DFT results

Calculations on Ni (Fm-3m) (-1% biaxial strain in the (111) plane) with MACE-MPA-0 (machine-learned potential) yield a cell volume per atom of 11 Å³/atom. Experiment gives unstrained Ni (Fm-3m) a volume of 10.94 Å³/atom (293 K, diffraction). Calculations on PbCdSSe (P4/mmm, tetragonal) with DFT (r2SCAN) yield a cell volume per atom of 25 Å³/atom.